crystal  space group  case  theory  remark  result  experiment
AsGa₃InN₃  #156  -  HISS  -  theoretical E_gap 0.00 eV  -
Pb₃S₂Te₂Zn  #160  -  HSE06  -  atomic volume 36.1 A^3/atom  -
2H-barium nickel trioxide  -  -3% axial strain in the [0001] direction  HSE06  -  average transverse strain 0.467 %  -
Sc2AlN3  P-3m1  -1.5% biaxial strain in the (0001) plane  HSE06  -  theoretical Eg^dir 2.925 eV  -
Y3ZnIn2Al3  P-62m  -  r2SCAN  -  enthalpy of formation -0.53 eV/atom  -
Co₄Si  #87  -  PBEsol  -  magnetic moment per atom 0.85 μB/atom  -
Na₂SnO₃ (disodium tin trioxide)  #15  -  HISS  -  theoretical E_gap 4.60 eV  -
F₆HfZn  #225  -  HSE06+BSE  -  lowest direct exciton binding energy 3.252 eV; E_opt (first bright exciton) 7.430 eV; n(589 nm) with excitonic effects 1.511  -
CrB-type yttrium monosilicide  -  +1.6% axial strain in the [100] direction  AM05  -  theoretical E_gap 0.00 eV  unstrained YSi (Cmcm): band gap 0 eV (metallic, no gap)
Pb₂Rb₂STe₂  #12  -  LDA  -  electron band mass 0.61 m0  -
Ti4CuGaN2  P-6m2  -  r²SCAN+D3(BJ)-ATM+SOC  -  N(E) within ~0.2 eV of EF 0.506 states/eV per atom  -
CdCN₂ (cadmium carbodiimide)  #166  -  HSE06  -  theoretical E_gap 3.65 eV  -
BiF₆KRb₂  #146  -  LDA  -  enthalpy of formation -2.81 eV/atom  -
In6Te3Se2S  P1  -  r²SCAN+D3(BJ)  -  electron band mass 0.20 m0  -
I₆PbTlY  #149  -  r²SCAN+SOC  -  directional harmonic mean hole mass ⟨1/mh*⟩⁻¹ 1.412 m0  -
CrMoV₂  #225  -  PBEsol  -  bulk modulus B0 238 GPa  -
SrAuZn2Ge  I4mm  on the lattice of CaAuZn2Ge  vdW-DF-C09  -  N(E) within ~0.2 eV of EF 0.318 states/eV per atom  -
Bi₃SbSe₃Te₃  #160  -  r²SCAN+D3(BJ)  -  lattice parameter a 4.241 Å; length of lattice vector c 60.26 Å; crystallographic density Dx 7.264 g/cm³; mean nearest-neighbour (NN) spacing 2.977 Å  -
CuIr₂Zn  #99  +1.5% [100] uniaxial strain, lateral dimensions fixed  r2SCAN  -  mean nearest-neighbour (NN) spacing 2.631 Å; distance from copper to the closest atom in its first coordination shell 2.603 Å; distance from Cu to its farthest first-shell neighbor 2.761 Å  -
Si₅Sr₃  #189  -  PET-OMAD-S (machine-learned potential)  -  atomic volume 24.4 A^3/atom  -
ordered AlP₀.₅As₀.₂₅Sb₀.₂₅  #25  -  PET-MAD-S 1.6+D3(BJ) (machine-learned potential)  -  atomic volume 22.8 A^3/atom  -
Fe4Co5  I4/mmm  -  HISS  doubtful: the cell isn't fully relaxed  magnetic moment per atom 2.47 μB/atom  -
ordered Mg₀.₂₅Cd₀.₂₅Hg₀.₅Se  #121  +1.6% axial strain in the [100] direction  evGW0@r²SCAN  -  theoretical E_gap 0.96 eV  -
SnS  Cmc21  -  rev-vdW-DF2  -  theoretical E_gap 0.66 eV  SnS (orthorhombic (GeS-type, Pnma)): band gap 1.09 eV (single crystal, 300 K, optical absorption)